{"formula": "CrThS3", "sg": "P21/m", "xc": "DFT (r2SCAN)", "mass per unit volume [g/cc]": 6.05, "formation energy with respect to competing phases [meV atom⁻¹]": 26, "cohesive energy of the solid [eV/atom]": 5.39}
{"formula": "cubic LiRhGa₂", "sg": "No. 225", "xc": "DFT-PBE", "magnetic moment [Bohr magnetons per atom]": 0.0}
{"formula": "rhombohedral Ca₂MnReO₆", "sg": "No. 146", "xc": "DFT (r2SCAN)", "largest atom-resolved magnetic moment [μ_B]": 3.80, "μ_0M [T]": 0.00, "energetic preference for ferromagnetism over the lowest-lying alternative ordering [meV per magnetic atom]": -18, "measured": "Ca2MnReO6 (monoclinic double perovskite, P21/c): ordered moment 4.35 μB (for Mn, 2 K, neutron powder diffraction)"}
{"formula": "monoclinic PdICl", "sg": "No. 7", "xc": "r2SCAN with spin-orbit coupling", "valence-band-edge valley splitting calculated with r²SCAN [meV]": 0.000}
{"formula": "CsCl-type LiHg", "xc": "DFT (r2SCAN)", "mass per unit volume [g/cc]": 9.61, "cohesive energy of the solid [eV/atom]": 1.40, "N(E_F) [per eV per atom]": 0.29}
{"formula": "tetragonal Na₂Y₂Sb₂O", "sg": "No. 139", "xc": "r2SCAN+rVV10", "modulus of rigidity [GPa]": 44, "modulus of elasticity [GPa]": 107}
{"formula": "dolomite-type SrMg(CO₃)₂", "xc": "an optimally tuned hybrid with spin-orbit coupling", "calculated E_gap [eV]": 9.3}
{"formula": "rhombohedral TlCoMn₃O₈", "sg": "No. 160", "xc": "hybrid DFT (HSE06)", "calculated E_gap [eV]": 2.9}
{"formula": "NaCl", "sg": "P-1", "xc": "DFT (r2SCAN)", "formation energy per atom [eV/atom]": -2.0, "measured": "NaCl (phase not stated): formation enthalpy -411.2 kJ/mol (standard enthalpy)"}
{"formula": "orthorhombic chromous fluoride", "sg": "No. 55", "xc": "r2SCAN+U", "magnetic moment [Bohr magnetons per atom]": 0.0}
{"formula": "tetragonal Ag₂SrSiTe₄", "sg": "No. 121", "xc": "hybrid DFT (HSE06)", "magnetic moment [Bohr magnetons per atom]": 0.0}
{"formula": "Bi2AuO4Br", "sg": "P4/mbm", "xc": "r2SCAN+rVV10", "V/N [A^3/atom]": 17}
{"formula": "triclinic Ag₃Co₂F₇", "sg": "No. 1", "xc": "r2SCAN+U", "formation energy per atom [eV/atom]": -1.8}
{"formula": "trigonal BaFeIO₆", "sg": "No. 149", "xc": "DFT (r2SCAN)", "formation energy per atom [eV/atom]": -1.5}
{"formula": "orthorhombic Ge₂ON₂", "sg": "No. 36", "xc": "DFT-PBE", "calculated E_gap [eV]": 2.5}
{"formula": "α-AlF3", "sg": "R-3c", "xc": "hybrid DFT (HSE06)", "calculated lowest direct bandgap [eV]": 10.24, "mass per unit volume [g/cc]": 3.08, "formation energy with respect to competing phases [meV atom⁻¹]": -3723, "measured": "band gap 11.0 eV (approximate value), density 3.1 g/cm³ (trigonal)"}